Computed values

Crystal	Symmetry	Functional	Atomic volume [Å³/atom]	experiment
Ag₄SnSe₅	P2₁/c, No. 14	r2SCAN+rVV10	23.7	-
Cd4SiSe6	Cc	r2SCAN+rVV10	26.0	volume 25.83 Å³/atom (diffraction)
CaY₂Ga₆	P6/mmm, No. 191	r²SCAN	21.4	-
Ba₈Zr₇TaO₂₄	Pm-3m, No. 221	r2SCAN0	14.5	-
LiMg₂₆Se₂₇	Fm-3m, No. 225	B3LYP	21.1	-
Sr₈Hf₇TiN₁₆	C2/m, No. 12	r2SCANh	14.0	-
Rh₃CuZn₄	I4/mmm, No. 139	r²SCAN	13.1	-
La6Ir2Cu	P-31m	GGA-PBEsol	32.6	-
MgV2Ga4	I4/mmm	r²SCAN	15.9	-
HfNb3Ga2C2	P3m1	r2SCAN+rVV10	14.7	-
Bi₄As₂Se₃	P-3m1, No. 164	r²SCAN	29.6	-
Ho2CdSb4	P-4m2	r2SCAN+rVV10	27.3	-
ZrNbN₃	Pnma, No. 62	HSE	10.6	-
Mg3Ir4Sn	Pmmm	r²SCAN	15.2	-
BSe	R-3m	rev-vdW-DF2	16.3	-
PbSb2O6-type CaSb₂O₆	-	r2SCAN+rVV10	13.2	volume 13.27 Å³/atom (294 K, diffraction)